tetragonal MgZnSe2 [P-4m2] by DFT-PBEsol => E_form -0.92 eV atom⁻¹
tetragonal TiPt6Pd [P4/mmm], biaxially strained by -1% in the (001) plane by DFT-r2SCAN => length of lattice vector a 5.502 Å, c lattice constant 3.956 Å, density 18.37 g/cc, mean nearest-neighbour (NN) spacing 2.729 Å, shortest Ti–neighbor distance in the first coordination shell 2.751 Å, maximum distance from Ti to its first-shell neighbors 2.753 Å
tetragonal Sr2PtH4 [I4/mmm] by SevenNet-l3i5 (machine-learned potential) => elastic constant C44 14.54 GPa, Poisson's ratio (Voigt–Reuss–Hill average) 0.263, longitudinal sound velocity v_l (polycrystalline) 3.202 km s⁻¹, v_t (polycrystal) 1.817 km s⁻¹, Θ_D (elastic) 243.9 K
NaIF [I4/mmm] by r²SCAN+SOC => calculated smallest direct gap 0.447 eV
antiperovskite ZnCo3N by DFT (LDA) (remark: doubtful: it includes the strain energy of another functional's geometry) => ΔE_mix vs. Pm-3m Co4N and Pm-3m Zn4N -354.4 meV atom⁻¹
BaCuSn [P-6m2], on the lattice of BaAuSn by DFT-HSE06 (remark: without LO-TO splitting) => highest phonon wavenumber at q = 0 (without LO–TO splitting) 115 cm⁻¹
monoclinic KZrPO5 [C2/c] by HSE06+BSE => binding energy E_b of the lowest-energy direct exciton 1.484 eV, lowest dipole-allowed exciton energy 4.543 eV, refractive index at 589 nm including excitonic effects 1.848
HfTa2Pt2S10 [C2/m], +1.5% biaxial strain in the (100) plane by rVV10 => atomic volume 21.0 Å³ per atom
tetragonal CsRbH2Br4 [I422], at the lattice parameters of CsRbH2Cl4 by GW (G0W0@r²SCAN) => calculated smallest direct gap 7.049 eV
monoclinic HfTiSe2Te2 [Pm], biaxially strained by +1.5% in the (100) plane by vdW-DF-C09 => density of states N(E) averaged over approximately E_F ± 0.2 eV 0.316 states/eV per atom, total energy per atom referenced to zero strain 3.583 meV atom⁻¹, mean in-plane stress σ_∥ (positive = tensile) 1.666 GPa
tetragonal TaPd [P4/nmm], biaxially strained by +3% in the (001) plane by HISS => calculated band gap 0.00 eV
cubic CsRbNaAlH6 [F-43m], (001)-plane biaxial strain: +1%, cell clamped out of plane by AM05 => total energy per atom referenced to zero strain 0.501 meV atom⁻¹, mean in-plane stress σ_∥ (positive = tensile) 0.527 GPa
NbS2 [R-3m], -0.5% biaxial strain in the (0001) plane by r²SCAN+D3(BJ) => density of states N(E) averaged over approximately E_F ± 0.2 eV 0.595 states/eV per atom, Fermi-surface average of v_F 4.477 10⁵ m/s, total energy per atom referenced to zero strain 0.576 meV atom⁻¹, mean in-plane stress σ_∥ (positive = tensile) -0.972 GPa
ZrAl3-type Pd3In [I4/mmm], biaxially strained by -1% in the (100) plane by DFT-r2SCAN => total energy per atom referenced to zero strain 2.039 meV atom⁻¹, mean in-plane stress σ_∥ (positive = tensile) -2.073 GPa
orthorhombic Ca3ZnO4 [Cmmm], [001] axis strained uniaxially by -2.4% by DFT-r2SCAN => maximum distance from Zn to its first-shell neighbors 2.435 Å, mean ε_trans 0.901 %
orthorhombic Sc2InYN4 [Cmmm] by DFT-PBEsol (remark: doubtful) => isotropic average of the lattice thermal conductivity tensor at 300 K 7.212 W m-1 K-1, mean phonon thermal conductivity κ_ph at 300 K, excluding phonon-isotope scattering 7.214 W m-1 K-1
tetragonal Ir5Rh3 [P4/mmm] by SevenNet-l3i5 (machine-learned potential) (remark: without LO-TO splitting) => highest phonon wavenumber at q = 0 (without LO–TO splitting) 191 cm⁻¹
trigonal Sc2InY3N6 [P-3m1] by DFT-r2SCAN (remark: without LO-TO splitting) => highest phonon wavenumber at q = 0 (without LO–TO splitting) 611 cm⁻¹
Nb4Mo3Ru [Pmmm] by DFT-r2SCAN => density of states N(E) averaged over approximately E_F ± 0.2 eV 0.559 states/eV per atom
trigonal Ti3Se4Te2 [P3m1], at the lattice parameters of Hf3Se4Te2 by rVV10 (remark: doubtful: the average over energy may be far from the value at the Fermi level itself, and can even change the other way) => density of states N(E) averaged over approximately E_F ± 0.2 eV 0.487 states/eV per atom
trigonal LiScSSe [P3m1] by DFT-PBEsol (remark: without LO-TO splitting) => highest phonon wavenumber at q = 0 (without LO–TO splitting) 401 cm⁻¹
tetragonal SrW2Si2C [P4/mmm] by DFT-r2SCAN => density of states N(E) averaged over approximately E_F ± 0.2 eV 0.396 states/eV per atom, ħω_p (directional average) 3.693 eV, ω_p (basal plane) 4.212 eV, bare c-axis plasma frequency ω_p,c 2.333 eV, direction-averaged resistivity scaling figure of merit (ρ_0λ) 17.27 10⁻¹⁶ Ω m², (ρλ)_ab 13.56 10⁻¹⁶ Ω m²
orthorhombic CaMgS2 [Cmcm] by DFT (LDA) => energy difference ΔE with respect to the R-3m phase 82.44 meV atom⁻¹
tetragonal GeTi2SiSb2 [P-4m2] by PET-OMat-S (machine-learned potential) => atomic volume 18.6 Å³ per atom
ScPdAgZn [Imm2] by DFT-r2SCAN => calculated band gap 0.00 eV
Al5N4As [Imm2] by PET-OMat-S (machine-learned potential) (remark: without LO-TO splitting) => highest phonon wavenumber at q = 0 (without LO–TO splitting) 713 cm⁻¹
tetragonal Al3P2Sb [P-4m2] by DFT-r2SCAN (remark: without LO-TO splitting) => highest phonon wavenumber at q = 0 (without LO–TO splitting) 446 cm⁻¹
monoclinic Cs2Li2Cd2TeSe3 [C2] by DFT-PBEsol => longitudinal sound velocity v_l (polycrystalline) 2.863 km s⁻¹, v_t (polycrystal) 1.644 km s⁻¹, Θ_D (elastic) 177.3 K
orthorhombic Cl [Cmce], pressurized to 8 GPa by BLYP+D3 (remark: without LO-TO splitting) => highest phonon wavenumber at q = 0 (without LO–TO splitting) 430 cm⁻¹ [observed: Cl (Cmce) at ambient pressure: highest zone-centre phonon = 540 cm⁻¹ (15 K, Raman spectroscopy)]
Rb2HgGeSe4 [I-42m] by PET-OMat-S (machine-learned potential) => atomic volume 31.7 Å³ per atom
NaAgO2 [C2/c] by GW (G0W0@r²SCAN) => calculated smallest direct gap 3.620 eV
AuGeAs [C2] by DFT-r2SCAN => calculated band gap 0.26 eV